Benchmark for Ca3Cu2O4Br2 (I4/mmm)

### Lattice constant c
| source | value | notes |
|---|---|---|
| r²SCAN+D3(BJ) | 23.39 Å | calculated |
| experiment | 23.62 Å | powder X-ray diffraction |

### Lattice constant a
| source | value | notes |
|---|---|---|
| r²SCAN+D3(BJ) | 3.832 Å | calculated |
| experiment | 3.865 Å | powder X-ray diffraction |
| experiment | 3.865 Å | powder |